First-principles data

r²SCAN+rVV10 gives HfTiRuPtSb2 in Cc (+1.6% uniaxial strain along [010]) a strain energy per atom of 2.848 meV per atom and a stress along the uniaxial loading direction (positive for tension) of 2.872 GPa.
HSE06 hybrid DFT predicts that Sn7Se5Te2 in R-3m (shear strain of +4.5% between the [11-20] and [0001] directions) has a strain energy per atom of 8.690 meV per atom and a shear stress component of 2.150 GPa.
HSE06 hybrid DFT predicts that Ca2TiPbO6 in Fm-3m has a computed bandgap energy of 3.73 eV.
r2SCAN meta-GGA predicts that ordered In1.5Ga0.5NAs in Cm (ε_biax = -1% in the (010) plane) (remark: without LO-TO splitting) has a highest-frequency Γ mode without LO–TO splitting of 555 1/cm.
DFT (PBEsol) gives NbNiCuAl in P6_3mc an electrical resistivity at 300 K of 68.9 μΩ·cm.
HSE06 hybrid DFT predicts that Pd2AgAs in Fm-3m has a K0 of 140 GPa.
HSE06 hybrid DFT gives ordered CaSe0.2S0.6Te0.2 in Cm a computed minimum direct band gap of 3.364 eV.
HSE06+D3(BJ) gives niobium oxydiiodide (NbOI2) in C2 a computed bandgap energy of 1.72 eV. As measured, NbOI2 (C2) has an optical gap of 1.74 eV (nanostructure, 100 nm, optical absorption).
r2SCAN meta-GGA predicts that C15 TiCr2 (under uniaxial strain of -0.5% in the [111] direction) has a lattice parameter along the a axis of 6.819 angstrom, a theoretical density of 6.363 g/cc, an avg. NN distance rNN of 2.543 angstrom, a min. Cr–1NN distance of 2.406 angstrom, a longest Cr–neighbour distance in the first coordination sphere of 2.416 angstrom and a mean strain normal to the load axis of 0.162 %. In experiments on unstrained TiCr2 (Fd-3m), a = 6.943 Å.
LDA+U predicts that gadolinium oxide fluoride (GdOF) in P4/nmm has a magnetic moment per atom of 2.33 μ_B/atom.
DFT (PBEsol) predicts that Ga2AlB3N2P4 in Cm has a theoretical density of 3.717 g/cc, an avg. NN distance rNN of 1.867 angstrom, a lattice parameter along the a axis of 17.40 angstrom, a unit cell dimension b of 3.291 angstrom, a c-axis length of 5.795 angstrom and an angle β between the conventional lattice vectors a and c of 109.1 degrees.
PET-OMat-S (machine-learned potential) predicts that Ti3W2Al in P4/mmm has a formation energy from the elements of -0.14 eV per atom.
r2SCAN meta-GGA predicts that L12 FePd3 in Pm-3m (+4.5% biaxial strain in the (110) plane) has a lowest Γ-point phonon frequency excluding acoustic modes (imaginary reported as negative) of 89.81 1/cm.
HSE06 hybrid DFT predicts that Ta2Ga in I4/mmm has an average DOS within approximately ±0.2 eV of the Fermi level of 0.675 states/eV per atom and an average band velocity magnitude at EF of 3.680 10⁵ m/s.
HISS gives GaAlWO6 in P-31c a computed minimum direct band gap of 4.870 eV.
DFT (PBEsol) gives Zn3Sc2Os in P4/mmm (remark: doubtful) an average DOS within approximately ±0.2 eV of the Fermi level of 0.364 states/eV per atom.
rVV10 gives diantimony trisulfide (Sb2S3) in P2_1/c a mean atomic volume of 26.6 Å^3/atom. In experiments on Sb2S3 (Pnma), the volume is 24.36 Å³/atom (diffraction).
OFR2 gives Rb2CaCd2O4 in C2/m a mean atomic volume of 18.6 Å^3/atom.
HSE12s predicts that ZnIn4P4S in R3m has an effective mass of electrons of 0.11 mₑ.
r2SCAN meta-GGA gives 27R-SiC in R3m (+1% uniaxial strain along [0001]) (remark: without LO-TO splitting) a highest-frequency Γ mode without LO–TO splitting of 946 1/cm. In experiments on unstrained SiC (3C (zinc blende), F-43m), the highest zone-centre phonon is 797.5 cm⁻¹ (292 K, FTIR reflectance).
r²SCAN+D3(BJ) gives GaBrI2 in Cm an effective mass of electrons of 0.48 mₑ.
LAK predicts that BaRaSe2 in P4/mmm (1 + 1 superlattice) (remark: doubtful) has an effective mass of electrons of 0.45 mₑ.
DFT (PBEsol) gives TlHGeF6 in P1 (fixed TlHSnF6 cell) an avg. NN distance rNN of 1.667 angstrom and an average distance from the Ge site to its 6 nearest neighbors of 1.844 angstrom.
vdW-DF predicts that MgSc2Se in R-3m has a formation energy from the elements of -0.75 eV per atom.
revTPSS predicts that antifluorite dimagnesium silicide (at 3 GPa) (remark: doubtful: the gap is so narrow that the bands may be crossed or inverted) has a computed minimum direct band gap of 2.037 eV. Experiment gives Mg2Si (Fm-3m) at ambient pressure a smallest direct gap of 2.17 eV.
evGW@r²SCAN gives delafossite YCuO2 in R-3m a computed bandgap energy of 4.73 eV. Experimentally, YCuO2 (phase not stated) has an optical gap of 3.5 eV.
DFT-LDA gives KNaTeBr6 in P312 a mean atomic volume of 32.4 Å^3/atom.
HSE06 hybrid DFT predicts that AlGa3S4 in C2 has a lowest Γ-point phonon frequency excluding acoustic modes (imaginary reported as negative) of -122.1 1/cm.
HSE06+D3(BJ) gives La2CCl2 in P-3m1 an effective mass of electrons of 0.50 mₑ.
GFN1-xTB (tight binding) predicts that tungstenite (tungsten(IV) sulfide) in P6_3/mmc (shear strain of +1.12% between the [11-20] and [0001] directions) (remark: doubtful: it relaxed to a cell whose proportions differ from the given one's by over 8%) has a computed minimum direct band gap of 2.151 eV. When WS2 (P63/mmc) is measured, the smallest direct gap is 1.97 eV (roughly, as the A exciton's energy, at an unstated temperature, by spectroscopic ellipsometry, on exfoliated multilayer flakes).
r2SCAN meta-GGA gives VPtGe in P2_1/m a mean atomic volume of 14.5 Å^3/atom.
r2SCAN meta-GGA predicts that KGaF3 in P-1 has a formation energy from the elements of -2.80 eV per atom.